Computed values

crystal, symmetry, case, measured, method, calculated band gap [eV]
monoclinic ZnNaRbS2, C2/c, [010]–[100] shear strain: +1.8%, -, HSE06, 3.4
cubic ordered Ba0.25Ca0.75Te, Pm-3m, -, -, vdW-DF-cx, 1.4
Ga4BAs5, I-4m2, +1% uniaxial strain along [100], -, PBEsol, 0.4
rhombohedral Lu2SiS, R-3m, -, -, BEEF-vdW, 0.0
orthorhombic CdMg2CaO4, Cmmm, -, -, HSE06, 3.8
cubic AlCuNiTi, F-43m, -, -, HSE12s, 0.0
tetragonal Al2GaYN4, P-42m, -, -, LDA, 1.9
monoclinic zinc pyroarsenate, C2/c, -, -, r2SCAN+rVV10, 2.8
monoclinic ordered Si0.625Ge0.375, Cm, -, -, HSE06, 0.9
monoclinic PbSnMo2O8, P21, -, -, DD-RSH-CAM, 5.4
kesterite copper zinc tin selenide, -, "biaxially strained by +2% in the (001) plane, cell otherwise fixed", "unstrained Cu2ZnSnSe4 (kesterite, I-4): band gap = 1.0 eV (approximate value)", r2SCAN, 0.0
monoclinic germanium(IV) oxide, C2/m, -, "GeO2 (rutile, P42/mnm): band gap = 4.68 eV (10 K, optical absorption)", PBEsol, 2.2